Compound & Space group & System & Method & Average volume per atom [Å^3/atom] & observed \\
\hline
Co$_2$FeGe & P4/mmm & -1.6% (001) biaxial strain & MACE-MPA-0 (machine-learned potential) & 12 & - \\
Si$_{20}$H$_{46}$N$_2$O$_2$Zn$_2$ & P-1 & - & HSE06+D3 & 14 & - \\
TiCu2Al & P63/mmc & +1.5% biaxial strain in the (0001) plane & PET-OMat-S (machine-learned potential) & 14 & unstrained TiCu2Al (Fm-3m): volume 13.66 Å³/atom (diffraction) \\
ordered Mg$_{0.25}$Cd$_{0.75}$S & I-42m & - & HSE06 hybrid DFT & 25 & - \\
Sc$_3$O & P6$_3$22 & - & DFT (PBEsol) & 17 & - \\
AgK$_5$O$_2$Se & P4/mmm & ε_[001] = +2%, uniaxial & PET-OMat-S+D3(BJ) (machine-learned potential) & 28 & - \\
Sr6In2O & Fm-3m & -1% uniaxial strain along [111] & r2SCAN meta-GGA & 34 & - \\
HfCoGe & Pnma & -2.4% biaxial strain in the (001) plane & r2SCAN meta-GGA & 15 & - \\
MoV$_2$O$_8$ & Cmm2 & - & CHGNet 0.3.0 (machine-learned potential) & 14 & volume 13.18 Å³/atom (diffraction) \\
SrMg2Sb2O8 & R-3 & +2.25% biaxial strain in the (0001) plane & HSE06 hybrid DFT & 14 & - \\
zirconium molybdate (ZrMo$_2$O$_8$) & C2/m & - & rev-vdW-DF2 & 15 & ZrMo2O8 (C2/c): volume 13.00 Å³/atom (diffraction) \\
Cu$_4$W$_3$NbTi$_4$ & P-1 & at p = 5 GPa & PET-OMat-S (machine-learned potential) & 15 & - \\
Na2Li2MgZnTe4 & Cm & - & HSE06 hybrid DFT & 27 & - \\
alpha-tungsten hexachloride & - & at p = 1.5 GPa & r²SCAN+D3(BJ) & 23 & WCl6 (R-3) at ambient pressure: volume 25.50 Å³/atom (diffraction) \\
GaIr & P2$_1$/c & - & HSE06 hybrid DFT & 14 & GaIr (Pm-3m): volume 13.55 Å³/atom (diffraction) \\
Sn$_4$CuPd$_2$Ni & C2/m & ε_[001] = -1.2%, uniaxial & r2SCAN meta-GGA & 19 & - \\